DFT results

When a neutral H interstitial in rock-salt NaF (space group Fm-3m) (32-atom cell) is calculated with DFT (PBEsol), the net μ_spin per cell is 1 Bohr magnetons. When Nb₂Mo₂Ge₃Si₅ (space group Amm2, no. 38) is calculated with optB88-vdW, the electronic density of states near the Fermi level (within about 0.4 eV) is 0.302 states/eV per atom. We ran DFT (r2SCAN) on a neutral Ga self-interstitial (Gaᵢ) in cubic GaAs (arsenic-rich, 32 atoms/cell) (remark: doubtful: it includes the strain energy of another functional's geometry) and found that its formation energy E_f is 4.04 eV. When the (010) surface plane of HfZrSi₂ (space group Pmc2₁, no. 26) (10.5 Å thin film) is calculated with DFT (PBE) (remark: doubtful: it includes the strain energy of another functional's geometry), the surface energy is 2.29 J m⁻². We ran DFT (PBEsol) on the (10-10) surface of wurtzite CdSe (space group P63mc) (3.7 Å film) and found that its valence band maximum below the vacuum level is 5.59 eV. Experiment gives CdSe (P63mc) an ionisation energy of 6.62 eV (photoemission). We ran DFT-LDA on a neutral vacant Ge site (Va_Ge) (next to 4 Ge) in Ge₂Si₃ (space group C2/m, no. 12) (silicon-rich, 30 atoms/cell) (remark: doubtful: it includes the strain energy of another functional's geometry) and found that its formation energy E_f is 2.49 eV. We ran optB86b-vdW on TiZrSn2S8 (space group C2/m) and found that its E_form is -1.01 eV per atom. We ran SevenNet-l3i5 (machine-learned potential) on AgAuPb₈ (space group C222, no. 21) (remark: doubtful: the cell and its end members may not have kept one structure) and found that its mixing energy relative to AuPb₄ and AgPb₄ in the Ccce structure is -2.040 meV/atom.